Calculated properties

With MACE-MPA-0 (machine-learned potential), we obtain for Ba2Si3 (Imm2, no. 44) a bulk modulus of 37 GPa. Calculations on TiTa4Ru5 (P4/mmm) with PET-OMAD-S (machine-learned potential) yield a bulk modulus of 247 GPa. Calculations on C15 ZrZn2 (Fd-3m) with GGA-PBE yield a bulk modulus of 105 GPa. Calculations on aluminium nitride with GGA-PBEsol yield a bulk modulus of 202 GPa. In the lab, AlN (P63mc) shows a bulk modulus of 201 GPa (ceramic, hot pressed, 1% porosity). Calculations on In3GaAs4 (Amm2, no. 38) with GGA-PBEsol yield a bulk modulus of 58 GPa. With DFT-LDA, we obtain for lonsdaleite germanium (initially hexagonal diamond) a bulk modulus of 74 GPa. As measured, Ge (Fd-3m) has a bulk modulus of 74.9 GPa (298 K). With MACE-MPA-0 (machine-learned potential), we obtain for PbGe3O8 (Cmmm, no. 65) a bulk modulus of 172 GPa. Calculations on WMoO6 (P4/mmm) with CHGNet 0.3.0 (machine-learned potential) yield a bulk modulus of 199 GPa. With r2SCAN meta-GGA, we obtain for copper dialuminide (I4/mmm, no. 139) a bulk modulus of 111 GPa. Experimentally, CuAl2 (I4/mcm) has a bulk modulus of 117 GPa (powder, equation of state fit). Calculations on SiGe (Pmm2) with GFN1-xTB (tight binding) yield a bulk modulus of 78 GPa. With PET-OMat-S (machine-learned potential), we obtain for B20 nickel monosilicide (P213, no. 198) a bulk modulus of 180 GPa. When it is measured, the bulk modulus is 161 GPa (powder, diamond anvil cell XRD at room temperature). Calculations on SnHfO2S (P4/mmm, no. 123) with SevenNet-0 (machine-learned potential) yield a bulk modulus of 129 GPa. With PET-OMat-S (machine-learned potential), we obtain for ZrNb2MoN4 (P3m1, no. 156) a bulk modulus of 279 GPa. With GFN1-xTB (tight binding), we obtain for palladium a bulk modulus of 150 GPa. Measurements on Pd (Fm-3m) find a bulk modulus of 180.8 GPa (fcc). With PET-MAD-S 1.6 (machine-learned potential), we obtain for InGaN2 (P3m1, no. 156) a bulk modulus of 158 GPa. Calculations on InAl3O6 (Cm, no. 8) with SevenNet-l3i5 (machine-learned potential) yield a bulk modulus of 152 GPa.